When the (110) surface of cubic Cs2MoTlF6 (cesium molybdenum thallium fluoride) (Fm-3m, #225) (10.1 Å film) is calculated with DFT (LDA), the valence band maximum below the vacuum level is 3.02 eV.
We ran PBE+D3(BJ) on trigonal PtS2 (platinum sulfide) (P-3m1, #164) and found that its formation enthalpy is -0.46 eV atom⁻¹. Measurements on it find a formation enthalpy of -26.64 kcal/mol (298 K).
We ran DFT-PBEsol on monoclinic ordered Al0.875In0.125P0.25As0.25Sb0.5 (Cm, #8) and found that its volume is 25.8 Å3/atom.
When the (100) surface of Ni2GeSi (Pmn21) (8.4 Å film) is calculated with DFT (LDA), the average DOS within approximately ±0.2 eV of the Fermi level is 0.473 states/eV per atom.
We ran optB88-vdW on the (11-20) surface of CuPt-type In0.5Al0.5P (8.1 Å film) and found that its calculated min. direct gap is 1.663 eV. In experiments on In0.5Al0.5P (zincblende random alloy, F-43m), the smallest direct gap is 2.6 eV (film, low-temperature optical absorption).
When a sheet of hexagonal WS2 (tungsten sulfide) (P63/mmc, #194) (2 layers) is calculated with GLLB-SC, the calculated min. direct gap is 2.404 eV. In experiments on bulk WS2 (P63/mmc), the smallest direct gap is 1.98 eV (300 K, A exciton transition energy, exciton binding not added).
When a Hg-for-Ga substitution (12-fold site) in orthorhombic ordered In0.25Al0.125Ga0.625 (Fmmm, #69) (10% Hg) is calculated with DFT-PBE, the a-axis lattice constant is 6.193 Å, the lattice parameter b is 8.082 Å, the lattice parameter c is 13.55 Å, the average distance from the dopant site to its 12 nearest neighbors is 3.091 Å and the change in average atomic volume is 2.149 %.
We ran DFT-PBE on a Re-for-Ta substitution in orthorhombic AgTaS3 (silver tantalum sulfide) (Cmcm, #63) (1 in 6) and found that its substitution energy E_sub is 3.26 eV.
When a (0001) film of MgTiO3 (magnesium titanium oxide) (about 9 Å thick) is calculated with r2SCAN+rVV10, the conduction band minimum below the vacuum level is 2.22 eV.
When a Ga-for-Al substitution (14-fold site) in tetragonal ZrMn4Al8 intermetallic (I4/mmm, #139) (12.5% Ga) is calculated with TPSS, the average DOS within approximately ±0.4 eV of the Fermi level is 0.624 states/eV per atom.
When rutile HfO2 is calculated with DFT-PBE, the volume is 12.7 Å3/atom. Experiment gives HfO2 (P21/c) a volume of 11.53 Å³/atom (diffraction).
We ran PW91 on hexagonal CdPb intermetallic (P-6m2, #187) and found that its average DOS within approximately ±0.2 eV of the Fermi level is 0.464 states/eV per atom.